[DFT-HSE06] orthorhombic ordered In0.4Ga0.6N (Imm2, orthorhombic): lattice parameter a = 3.302 angstrom, b-axis length = 16.55 angstrom, lattice constant c = 4.712 angstrom
[DFT-r2SCAN] hexagonal NbGe2 (P6422, hexagonal): lattice parameter a = 4.979 angstrom, lattice constant c = 6.778 angstrom; vs lab value: a = 4.967, c = 6.784 Å (CrSi2 type)
[DFT-r2SCAN] cubic CsFeF3 (Pm-3m, cubic): lattice parameter a = 4.246 angstrom; vs lab value: a = 4.283 Å (cubic perovskite, metastable high-pressure phase)
[DFT-r2SCAN] hexagonal Ba2AgAuAs2 (P-6m2, hexagonal): lattice parameter a = 4.599 angstrom, lattice constant c = 9.071 angstrom, crystal density = 7.290 g/cm3, avg. NN distance r_NN = 2.933 angstrom, min. internuclear distance = 2.655 angstrom
[DFT-r2SCAN] orthorhombic ordered In0.25Al0.75P0.75Sb0.25 (Pmm2, orthorhombic), substitutional lead on the indium site (Pb_In), site fraction 1/4: lattice parameter a = 4.073 angstrom, b-axis length = 4.083 angstrom, lattice constant c = 11.59 angstrom, average distance from the dopant site to its 4 nearest neighbors = 2.704 angstrom, change in cell volume per atom = 1.312 %
[DFT-r2SCAN] La2CuO4 (Cmce), Te substituting for Cu, 1 in 4: lattice parameter a = 5.627 angstrom, b-axis length = 12.99 angstrom, lattice constant c = 5.743 angstrom, average distance from the dopant site to its 4 nearest neighbors = 2.040 angstrom, change in cell volume per atom = 10.04 %
[DFT-r2SCAN] orthorhombic TiCo3Al2 (Cmmm, orthorhombic): lattice parameter a = 4.082 angstrom, b-axis length = 12.24 angstrom, lattice constant c = 5.740 angstrom, crystal density = 6.452 g/cm3, avg. NN distance r_NN = 2.477 angstrom, min. internuclear distance = 2.468 angstrom
[DFT-r2SCAN] Ti3Pt (Pm-3n), As substituting for Ti, 1 in 24: lattice parameter a = 5.021 angstrom, average distance from the dopant site to its 14 nearest neighbors = 2.935 angstrom, change in cell volume per atom = -0.110 %
[DFT-PBEsol] cubic TiCo (Pm-3m, cubic), substitutional iron on the cobalt site (Fe_Co), site fraction 1/16: lattice parameter a = 2.940 angstrom, average distance from the dopant site to its 8 nearest neighbors = 2.534 angstrom, change in cell volume per atom = -0.052 %
[DFT-r2SCAN] SrMg4La (F-43m), Mn substituting for Mg, 1 in 16: lattice parameter a = 8.904 angstrom, average distance from the dopant site to its 6 nearest neighbors = 3.094 angstrom, change in cell volume per atom = -1.166 %
[DFT-r2SCAN] hexagonal RbAuTe (P63/mmc, hexagonal), substitutional barium on the rubidium site (Ba_Rb), site fraction 1/8: lattice parameter a = 4.785 angstrom, lattice constant c = 10.12 angstrom, average distance from the dopant site to its 12 nearest neighbors = 3.690 angstrom, change in cell volume per atom = -1.277 %
[DFT-r2SCAN] orthorhombic MgSn2O5 (Cmc21, orthorhombic), substitutional chlorine on the oxygen site (Cl_O) (site 5 of 5), doped with 10% chlorine: lattice parameter a = 3.924 angstrom, b-axis length = 10.54 angstrom, lattice constant c = 11.20 angstrom, average distance from the dopant site to its 3 nearest neighbors = 2.643 angstrom, change in cell volume per atom = 11.12 %
[DFT-r2SCAN] cubic Sr2FeTaO6 (Fm-3m, cubic) (remark: not the ground state): lattice parameter a = 7.955 angstrom
[DFT-r2SCAN] orthorhombic Sc6IrAg5 (Immm, orthorhombic): lattice parameter a = 4.761 angstrom, b-axis length = 6.797 angstrom, lattice constant c = 14.32 angstrom
[DFT-HSE06] tetragonal KMgCl3 (P4/mbm, tetragonal), substitutional tellurium on the chlorine site (Te_Cl) (4-fold site), site fraction 1/24: lattice parameter a = 7.018 angstrom, lattice constant c = 5.099 angstrom, average distance from the dopant site to its 2 nearest neighbors = 2.782 angstrom, change in cell volume per atom = 2.650 %
[DFT-HSE06] ZrTiGe2O8 (Cm): lattice parameter a = 11.81 angstrom, b-axis length = 3.801 angstrom, lattice constant c = 6.715 angstrom
[DFT-r2SCAN] monoclinic MgAuBiTe3 (P21/m, monoclinic), substitutional sodium on the magnesium site (Na_Mg), site fraction 1/4: lattice parameter a = 8.881 angstrom, b-axis length = 4.413 angstrom, lattice constant c = 9.781 angstrom, average distance from the dopant site to its 6 nearest neighbors = 3.175 angstrom, change in cell volume per atom = 3.359 %
[DFT-PBEsol] HfTa2Mn3, (110) slab, ca. 9 Å thick: lattice parameter a = 4.313 angstrom, b-axis length = 9.195 angstrom, avg. NN distance r_NN = 2.566 angstrom, vertical distance between the top and bottom atoms = 6.799 angstrom
[DFT-PBEsol] rhombohedral Ba2MgB2O6 (R-3m, rhombohedral): lattice parameter a = 5.331 angstrom, lattice constant c = 16.34 angstrom; vs lab value: a = 5.343, c = 16.52 Å (X-ray diffraction)
[DFT-r2SCAN] tetragonal Ba4SnF10 (I4/m, tetragonal): lattice parameter a = 9.660 angstrom, lattice constant c = 6.116 angstrom, crystal density = 4.993 g/cm3, avg. NN distance r_NN = 2.601 angstrom, min. internuclear distance = 2.561 angstrom
[DFT-r2SCAN] trigonal Nb2C (P-3m1, trigonal), substitutional strontium on the niobium site (Sr_Nb), site fraction 1/18: lattice parameter a = 3.164 angstrom, lattice constant c = 5.011 angstrom, average distance from the dopant site to its 3 nearest neighbors = 2.496 angstrom, change in cell volume per atom = 2.607 %
[DFT-r2SCAN] cubic Ba2IrNiO6 (Fm-3m, cubic), substitutional copper on the nickel site (Cu_Ni), site fraction 1/4: lattice parameter a = 8.055 angstrom, average distance from the dopant site to its 6 nearest neighbors = 2.071 angstrom, change in cell volume per atom = 0.311 %
[DFT-r2SCAN] CaGe2O5 (Pbam), Si substituting for Ge (5-fold site), 1 in 8: lattice parameter a = 7.270 angstrom, b-axis length = 8.248 angstrom, lattice constant c = 5.702 angstrom, average distance from the dopant site to its 5 nearest neighbors = 1.752 angstrom, change in cell volume per atom = -1.498 %
[DFT-r2SCAN] orthorhombic BaPd2InAl (Cmme, orthorhombic), substitutional yttrium on the barium site (Y_Ba), site fraction 1/6: lattice parameter a = 6.497 angstrom, b-axis length = 6.515 angstrom, lattice constant c = 10.55 angstrom, average distance from the dopant site to its 17 nearest neighbors = 3.430 angstrom, change in cell volume per atom = -2.261 %
[r²SCAN+D3(BJ)] monoclinic SbVS4 (P2/m, monoclinic): lattice parameter a = 6.152 angstrom, b-axis length = 3.471 angstrom, lattice constant c = 6.275 angstrom, crystal density = 3.961 g/cm3, avg. NN distance r_NN = 2.399 angstrom, conventional unit-cell parameter β = 109.7 deg
[r²SCAN+D3(BJ)] monoclinic Mo3VSe7Te (Cm, monoclinic): lattice parameter a = 11.59 angstrom, b-axis length = 6.690 angstrom, lattice constant c = 6.708 angstrom, crystal density = 6.785 g/cm3, avg. NN distance r_NN = 2.511 angstrom, conventional unit-cell parameter β = 106.5 deg
[DFT-PBEsol] Gd3CI3 (P21/m): lattice parameter a = 8.568 angstrom, b-axis length = 3.881 angstrom, lattice constant c = 11.63 angstrom
[DFT-r2SCAN] Mg3Y2Cu (R-3m), Ca substituting for Y, 1 in 8: lattice parameter a = 5.876 angstrom, lattice constant c = 14.14 angstrom, average distance from the dopant site to its 16 nearest neighbors = 3.514 angstrom, change in cell volume per atom = 1.009 %
[DFT-r2SCAN] zircon (ZrSiO4), substitutional chromium on the silicon site (Cr_Si), site fraction 1/8: lattice parameter a = 6.641 angstrom, lattice constant c = 6.021 angstrom, average distance from the dopant site to its 4 nearest neighbors = 1.740 angstrom, change in cell volume per atom = 1.053 %
[DFT-HSE06] orthorhombic Pb3CdSeTe3 (Amm2, orthorhombic): lattice parameter a = 4.433 angstrom, b-axis length = 8.882 angstrom, lattice constant c = 13.06 angstrom, crystal density = 7.725 g/cm3, avg. NN distance r_NN = 2.974 angstrom, min. internuclear distance = 2.724 angstrom
[DFT-r2SCAN] arsenopyrite-type RhSb2: lattice parameter a = 6.659 angstrom, b-axis length = 6.606 angstrom, lattice constant c = 6.738 angstrom, crystal density = 8.651 g/cm3, avg. NN distance r_NN = 2.629 angstrom, conventional unit-cell parameter β = 116.2 deg; vs lab value: a = 6.616, b = 6.56, c = 6.686 Å (powder, on the paper's own axes), density = 9 g/cm³ (X-ray)
[DFT-r2SCAN] orthorhombic AgCNS: lattice parameter a = 6.941 angstrom, b-axis length = 11.26 angstrom; vs lab value: a = 7.043, b = 11.219, c = 4.083 Å (diffraction, on the paper's own axes)